{"formula": "1T-SiTe₂", "sg": "P3̄m1", "xc": "vdW-DF3-opt2", "E_form [eV per atom]": 0.06}
{"formula": "AgTi₃N", "sg": "Cmcm", "case": "neutral N vacancy, under nitrogen-rich conditions", "xc": "r²SCAN", "E_f [eV]": 4.95}
{"formula": "GaBiTeO₆ (112̄4)", "sg": "P3̄1c", "xc": "r2SCAN+rVV10", "E_surf [J/m2]": 1.10}
{"formula": "Zr₂SiAs₃", "sg": "P4̄m2", "xc": "PBEsol", "net magnetic moment μ [μB/atom]": 0.00}
{"formula": "Cs4TlI5", "sg": "I4", "xc": "r2SCAN+rVV10", "average volume per atom [A^3/atom]": 53.7}
{"formula": "Sn₃Pt₂", "sg": "P6₃/mmc", "xc": "r2SCAN+rVV10", "bulk modulus B_0 [GPa]": 126}
{"formula": "SrAlSiN3", "sg": "Cc", "xc": "r²SCAN", "average volume per atom [A^3/atom]": 12.2}
{"formula": "Ir₂Ni", "sg": "Immm", "xc": "r²SCAN", "lowest antisite pair formation energy [eV]": 0.56}
{"formula": "SnPtCa (210)", "sg": "Pnma", "xc": "r²SCAN", "workfunction [eV]": 3.58}
{"formula": "orthorhombic BaSi2", "sg": "Pnma", "experimental value": "volume 29.03 Å³/atom (diffraction)", "xc": "HSE06", "average volume per atom [A^3/atom]": 29.1}
{"formula": "BeZn₃Te₄", "sg": "P4̄3m", "xc": "r2SCAN+rVV10", "theoretical density [g/cm3]": 5.58, "energy above the convex hull of competing phases [meV/atom]": 12, "cohesive energy [eV per atom]": 2.87}
{"formula": "Mo2GaC MAX phase", "sg": "P63/mmc", "case": "interstitial F", "xc": "r²SCAN", "E_bind (single F interstitial) [eV]": 1.64, "effective volume of one added fluorine atom [Å^3]": 8.8, "net spin moment change of the simulation cell after inserting one fluorine atom [Bohr magnetons]": 0.00}
{"formula": "TbTlTe₂", "sg": "R3̄m", "experimental value": "density 7.31 g/cm³ (α-NaFeO2 type, X-ray density)", "xc": "r2SCAN+rVV10", "theoretical density [g/cm3]": 7.52, "energy above the convex hull of competing phases [meV/atom]": -53}
{"formula": "MoW₆", "sg": "R3̄", "xc": "r²SCAN", "net magnetic moment μ [μB/atom]": 0.00}
{"formula": "PtOs₂", "sg": "Cmcm", "xc": "r²SCAN", "theoretical density [g/cm3]": 22.03, "energy above the convex hull of competing phases [meV/atom]": 126, "cohesive energy [eV per atom]": 7.18, "total DOS at the Fermi energy [per eV per atom]": 0.78}
{"formula": "HfTe₄", "sg": "P2₁/m", "case": "carriers: holes", "xc": "HSE06", "minimum effective mass of holes over all directions at the HSE06 level [m0]": 0.08, "HSE06-calculated hole mass m_h along the highest-mass direction [m0]": 9.57, "assured HSE06 hole DOS effective mass [m0]": 0.37, "valence-band N_v*K* at the HSE06 level": 3.7, "assured p-type complexity factor at the HSE06 level": 3.7, "minimum vertical separation between the two highest valence bands near the VBM (HSE06) [eV]": 0.40}
{"formula": "Sb₂SiS₄", "sg": "R3̄m", "xc": "HSE06+D3", "E_form [eV per atom]": -0.13}
{"formula": "Ir₈Ni₇YLa₁₆O₄₈", "sg": "P1̄", "xc": "r2SCAN+U", "E_form [eV per atom]": -2.56}
{"formula": "TaGe2", "sg": "P6222", "case": "(10-11) surface", "xc": "r²SCAN", "remark": "on (10−11), next to Ge and Ta", "dissociative adsorption barrier of gas-phase H₂ (r2SCAN) [eV]": 0.32, "energy of the H₂ dissociation transition state with the r2SCAN functional [eV]": 0.32, "r2SCAN energy of H₂ fragments coadsorbed on neighboring sites [eV]": -0.11}
{"formula": "Y4TeS2", "sg": "Cmcm", "xc": "r2SCAN+rVV10", "bulk modulus B_0 [GPa]": 80}
{"formula": "RbAgO", "sg": "I4/mmm", "xc": "HISS", "band gap calculated with HISS [eV]": 3.44, "computed E_g^dir − E_g (HISS) [eV]": 0.00}
{"formula": "Bi₂Se₃O₉", "sg": "P2₁/c", "xc": "r²SCAN", "energy of the self-trapped hole level above the valence band maximum [eV]": 1.85, "hole self-trapping energy [eV]": 0.66}
{"formula": "K2Pb(SeO4)2", "sg": "R-3m", "xc": "HSE06", "computed bandgap [eV]": 5.34}
{"formula": "wurtzite-derived Mg₂SbN₃", "case": "ion: Cu, by: interstitial, directions: 1", "xc": "r2SCAN (on a learned potential's structures, which DFT didn't relax again where its forces were small, with any size correction from that potential's own relaxations)", "copper interstitial migration energy along the most favorable pathway [eV]": 0.413}